Simulation summary

## SbAsO4 in I41/a
PET-OMAD-S (machine-learned potential) results
single-crystal elastic constant C11: 175.2 GPa
single-crystal elastic constant C12: 177.5 GPa
single-crystal elastic constant C13: 94.25 GPa
single-crystal elastic constant C33: 171.8 GPa
single-crystal elastic constant C44: -63.39 GPa

## monoclinic Sr<sub>2</sub>InBiO<sub>6</sub> in C2/m
r2SCAN+D3(BJ) results
calculated smallest direct gap: 1.322 eV

## rhombohedral Zn<sub>3</sub>InAlSe<sub>6</sub> in R3
PET-OMat-S (machine-learned potential) results
volume per atom: 25.6 Å3/atom

## Sc3AlN in Pm-3m
DFT (r2SCAN) results
lattice parameter along the a axis: 4.412 angstrom
density: 3.400 g/cm^3
⟨d<sub>NN</sub>⟩: 2.389 angstrom
observed: a = 4.4 Å (cubic)

## trigonal CdGa<sub>2</sub>GeO<sub>6</sub> in P-3m1
DFT (r2SCAN) results
remark: doubtful: it includes the strain energy of another functional's geometry
enthalpy of formation: -1.65 eV atom⁻¹

## hexagonal YPtAs in P-6m2
hybrid DFT (HSE06) results
density of electronic states g(E) within roughly 0.2 eV on either side of the Fermi level: 0.301 states/eV per atom
mean Fermi speed: 6.286 10⁵ m/s

## monoclinic Na<sub>2</sub>Al<sub>2</sub>SSe<sub>3</sub> in C2, lattice fixed to that of Ag<sub>2</sub>Al<sub>2</sub>SSe<sub>3</sub>
TASK results
calculated energy band gap: 5.08 eV

## orthorhombic SnC<sub>5</sub>Si<sub>2</sub> in Amm2
MACE-MPA-0 (machine-learned potential) results
volume per atom: 13.5 Å3/atom

## tetragonal tin disulfide in I-42d
DD-r2SCANH results
calculated energy band gap: 3.48 eV
observed: SnS2 (P-3m1): band gap = 2.22 eV (single crystal, n-type, grown by chlorine vapor transport)

## monoclinic Pb<sub>2</sub>CdSeS<sub>2</sub> in C2/c
SevenNet-0 (machine-learned potential) results
enthalpy of formation: -0.53 eV atom⁻¹

## ScTiCo4 in F-43m
DFT (r2SCAN) results
density: 7.332 g/cm^3
⟨d<sub>NN</sub>⟩: 2.495 angstrom
lattice parameter along the a axis: 6.677 angstrom
mean bond length between the Co site and its 6 nearest neighbours: 2.361 angstrom

## NaBrF2 in P63/mmc, -1.5% uniaxial strain along [0001], other dimensions held
rSCAN results
calculated smallest direct gap: 1.889 eV

## 2H-silicon carbide, biaxial ε<sub>∥</sub> = +1.6%, (11-20) plane
DFT (r2SCAN) results
ε(0): 10.2
observed: unstrained SiC (α, P63mc): static permittivity = 9.7 (298 K, DC)

## WMoSi3C5 in R3m
SG4 results
density of electronic states g(E) within roughly 0.2 eV on either side of the Fermi level: 0.339 states/eV per atom

## hexagonal Ag<sub>2</sub>LaZn<sub>3</sub> in P6/mmm
r2SCAN-L results
density of electronic states g(E) within roughly 0.2 eV on either side of the Fermi level: 0.525 states/eV per atom

## Cu2GeSe3 in Cc
DFT (PBEsol) results
enthalpy of formation: -0.22 eV atom⁻¹
observed: formation enthalpy = -173.9 kJ/mol (powder, 298 K, EMF with a solid Cu+ electrolyte)